Calculated properties

| Formula | Symmetry | Method | Volume [Å³/atom] | observed |
|---|---|---|---|---|
| monoclinic V2ZnO6 | C2, monoclinic | PBEsol | 13.2 | volume = 11.07 Å³/atom (diffraction) |